Simulation summary

CHGNet 0.3.0 (machine-learned potential) predicts that TiW₃O₈ (space group #3) (remark: doubtful: it relaxed to a cell whose proportions differ from the given one's by over 8%) has a volume of 11.9 A^3/atom.
PET-OMat-S (machine-learned potential) predicts that CoCu₅ (space group #6) has a volume of 11.7 A^3/atom.
DFT (r2SCAN) gives Ca₆Sb₅P (space group #157) a volume of 31.2 A^3/atom.
DFT (PBEsol) gives Co₂Pt₂NiAl₅ (space group #38) a volume of 12.7 A^3/atom.
r2SCAN+rVV10 gives Pb₇S₂Se₂Te₃ (space group #2) a volume of 30.3 A^3/atom.
DFT (PBEsol) gives SrTa₂O₆ (space group #12) a volume of 14.6 A^3/atom. Measurements on SrTa2O6 (Pnma) find a volume of 13.12 Å³/atom (diffraction).
rev-vdW-DF2 predicts that Li2IrBr6 (space group R-3) has a volume of 24.3 A^3/atom.
hybrid DFT (HSE06) predicts that Zr₂WSi₂ (space group #127) has a volume of 16.9 A^3/atom.
hybrid DFT (HSE06) predicts that Pd₅Ag (space group #12) has a volume of 15.4 A^3/atom.
DFT (r2SCAN) gives Sr3Mg4La (space group P4/mmm) a volume of 35.4 A^3/atom.
MACE-MPA-0 (machine-learned potential) predicts that ZrTi₅Pt₄Ni₂ (space group #6) has a volume of 16.1 A^3/atom.
DFT (r2SCAN) gives Ag2In (space group Cmcm) a volume of 18.9 A^3/atom.
DFT (PBEsol) gives Sr₂Zn₃ (space group #64) a volume of 25.0 A^3/atom.
DFT (PBEsol) gives orthorhombic IrSi a volume of 14.0 A^3/atom. Measurements on IrSi (Pnma) find a volume of 13.99 Å³/atom (diffraction).
hybrid DFT (HSE06) gives Pd6InSb (space group I4/mmm) a volume of 16.3 A^3/atom.
DFT (PBEsol) predicts that SmAgPb (space group P63mc) has a volume of 25.5 A^3/atom.